Crystal	Symmetry	Case	Functional	Result	lab value
WInN3	Pmc21, No. 26	under biaxial strain of +2% in the (001) plane	r2SCANh	calculated minimum direct energy gap 2.034 eV; median optical transition energy E_med 4.663 eV	-
Li2RaPbSe4	I-42m	-	r2SCAN	calculated minimum direct energy gap 1.063 eV	-
silicon diselenide (SiSe2)	Ibam, No. 72	-	DSH	calculated minimum direct energy gap 3.817 eV; median optical transition energy E_med 8.230 eV	-
CH6BF4N3	R3m, No. 160	under 1 GPa	r2SCAN+D3(BJ)	calculated minimum direct energy gap 6.294 eV	CH6BF4N3 (R3m) at ambient pressure: optical gap = 6.42 eV (UV transmission cut-off edge)
Ba3SnS4	Pmm2	-	r2SCAN	calculated minimum direct energy gap 1.088 eV	-
C6H9NO4S	P21/c, No. 14	-	GW (G0W0@PBE)	calculated minimum direct energy gap 6.167 eV	-
Lu2C2N4O	C2/c	-0.5% biaxial strain in the (001) plane	HSE12	calculated minimum direct energy gap 5.549 eV	-
AgAu3Ga4O8	R-3m	-	evGW@r2SCAN	calculated minimum direct energy gap 1.521 eV	-
TaRb2SBr5	I4mm, No. 107	cell parameters taken from Cs2TaSBr5	evGW@r2SCAN	calculated minimum direct energy gap 5.053 eV	-
InScK2O4	P-6m2, No. 187	under biaxial strain of -1% in the (0001) plane	HSE06	calculated minimum direct energy gap 4.122 eV; hole effective mass (harmonic mean over directions) 1.210 m0; strain energy Es 2.679 meV atom⁻¹; average in-plane stress (tensile positive) -2.804 GPa	-
PbHfSn2O6	R3, No. 146	-	HSE12	calculated minimum direct energy gap 2.143 eV	-
Al3ScN4	R3m, No. 160	under biaxial strain of -2.25% in the (11-20) plane	mBJ	calculated minimum direct energy gap 4.334 eV	-
SnHg2Zn2S5	C2221	-	mTASK	calculated minimum direct energy gap 1.381 eV	-
Tl2PtF6	P-3m1, No. 164	-	LDA	calculated minimum direct energy gap 2.340 eV	-
RbAuO2	Cmcm	-	optB86b-vdW	calculated minimum direct energy gap 1.836 eV	-
chalcopyrite silver aluminum sulfide	-	under 3 GPa	vdW-DF-cx	calculated minimum direct energy gap 2.178 eV	AgAlS2 (chalcopyrite, I-42d) at ambient pressure: band gap = 3.13 eV